Calculated properties

In experiments on Y3Ga5O12 (Ia-3d), the C44 is 95.47 GPa (ultrasonic velocities).
Task: estimate the PBE+D3 result for YGG (Y3Ga5O12).
Answer: elastic constant C33 263 GPa, elastic constant C44 86.4 GPa and elastic constant C66 86.4 GPa

Experiment gives SnTe (Fm-3m) a C44 of 11.72 GPa (298 K).
Task: estimate the PBEsol result for rock-salt SnTe (space group #225).
Answer: elastic constant C33 137 GPa, elastic constant C44 16.6 GPa and elastic constant C66 16.6 GPa

Q: What does vdW-DF-cx give for ReB4 (space group #194)?
A: The elastic constant C33 is 1012 GPa, the elastic constant C44 is 176 GPa and the elastic constant C66 is 220 GPa.

Experimentally, Gd (P63/mmc) has a C33 of 71.23 GPa (quoted from Palmer) and a C44 of 20.8 GPa (hexagonal, single crystal, 298 K).
Task: estimate the vdW-DF3-opt2 result for hcp Gd (space group P63/mmc).
Answer: elastic constant C33 74.5 GPa, elastic constant C44 20.2 GPa and elastic constant C66 23.6 GPa

Task: estimate the OFR2 result for Ti2AlN (space group P63/mmc).
Answer: elastic constant C33 309 GPa, elastic constant C44 136 GPa and elastic constant C66 131 GPa

Task: estimate the BLYP result for natalyite (NaVSi2O6).
Answer: elastic constant C33 254 GPa, elastic constant C44 61.5 GPa and elastic constant C66 84.7 GPa

Task: estimate the HSE06+D3 result for half-Heusler LaPdBi.
Answer: elastic constant C33 161 GPa, elastic constant C44 37.7 GPa and elastic constant C66 37.7 GPa

When AgBr (Fm-3m) is measured, the C44 is 7.2 GPa (rock-salt, single crystal, 300 K).
Q: What does HSE06+D3 give for rock-salt AgBr?
A: The elastic constant C33 is 76.7 GPa, the elastic constant C44 is 7.4 GPa and the elastic constant C66 is 7.4 GPa.

Measurements on Y2O3 (Ia-3) find a C44 of 74.6 GPa (cubic).
Task: estimate the HSEsol result for C-type Y2O3.
Answer: elastic constant C33 234 GPa, elastic constant C44 78.8 GPa and elastic constant C66 78.8 GPa

In experiments on CsBr (Pm-3m), the C44 is 7.5 GPa (single crystal, 293 K, ultrasonic).
Q: What does LAK give for CsCl-type CsBr (space group #221)?
A: The elastic constant C33 is 34.0 GPa, the elastic constant C44 is 9.5 GPa and the elastic constant C66 is 9.5 GPa.

Measurements on InSb (F-43m) find a C44 of 30.1 GPa (zincblende).
Q: What does LDA give for zinc-blende InSb (space group F-43m)?
A: The elastic constant C33 is 66.0 GPa, the elastic constant C44 is 29.5 GPa and the elastic constant C66 is 29.5 GPa.

In the lab, EuO (Fm-3m) shows a C44 of 54 GPa (ultrasonic velocity).
Q: What does vdW-DF3-opt2 give for EuO (space group #225)?
A: The elastic constant C33 is 232 GPa, the elastic constant C44 is 56.3 GPa and the elastic constant C66 is 56.3 GPa.

Task: estimate the r2SCAN+D3 result for monoclinic InTaO4.
Answer: elastic constant C33 316 GPa, elastic constant C44 79.6 GPa and elastic constant C66 78.0 GPa

Q: What does MS2 give for ZrMo2 Laves phase?
A: The elastic constant C33 is 268 GPa, the elastic constant C44 is 68.0 GPa and the elastic constant C66 is 68.0 GPa.

Measurements on CsPbCl3 (Pm-3m) find a C44 of 5.04 GPa (by ultrasound).
Task: estimate the B3LYP result for cubic CsPbCl3.
Answer: elastic constant C33 46.0 GPa, elastic constant C44 5.4 GPa and elastic constant C66 5.4 GPa

Task: estimate the rVV10 result for LiGaO2 (space group Pna21).
Answer: elastic constant C33 158 GPa, elastic constant C44 47.3 GPa and elastic constant C66 49.1 GPa

Experimentally, NaI (Fm-3m) has a C44 of 7.33 GPa (single crystal, 300 K).
Q: What does revPBE give for B1 NaI?
A: The elastic constant C33 is 22.6 GPa, the elastic constant C44 is 6.7 GPa and the elastic constant C66 is 6.7 GPa.

Q: What does vdW-DF2 give for hemimorphite (Zn4Si2O7(OH)2·H2O)?
A: The elastic constant C33 is 115 GPa, the elastic constant C44 is 15.4 GPa and the elastic constant C66 is 20.9 GPa.

In experiments on AlSb (F-43m), the C44 is 41.55 GPa (sphalerite, 300 K, ultrasonic wave propagation).
Task: estimate the B3LYP result for zinc-blende AlSb.
Answer: elastic constant C33 82.0 GPa, elastic constant C44 41.9 GPa and elastic constant C66 41.9 GPa

As measured, ZrB12 (Fm-3m) has a C44 of 265 GPa (low-temperature measurement).
Q: What does revPBE+D3 give for ZrB12 (space group #225)?
A: The elastic constant C33 is 455 GPa, the elastic constant C44 is 270 GPa and the elastic constant C66 is 270 GPa.

Q: What does vdW-DF2 give for spinel ZnCr2S4 (space group Fd-3m)?
A: The elastic constant C33 is 116 GPa, the elastic constant C44 is 46.2 GPa and the elastic constant C66 is 46.2 GPa.

As measured, MnCO3 (R-3c) has a C33 of 133 GPa (Brillouin scattering), a C44 of 44.5 GPa (Brillouin scattering) and a C66 of 66 GPa (Brillouin scattering).
Task: estimate the BEEF-vdW result for rhodochrosite (MnCO3) (space group R-3c).
Answer: elastic constant C33 108 GPa, elastic constant C44 33.6 GPa and elastic constant C66 52.7 GPa

Q: What does r2SCAN+D4 give for ZrGeO4 (space group #88)?
A: The elastic constant C33 is 329 GPa, the elastic constant C44 is 81.7 GPa and the elastic constant C66 is 109 GPa.

Task: estimate the vdW-DF3-opt2 result for TbB4 (space group #127).
Answer: elastic constant C33 444 GPa, elastic constant C44 118 GPa and elastic constant C66 135 GPa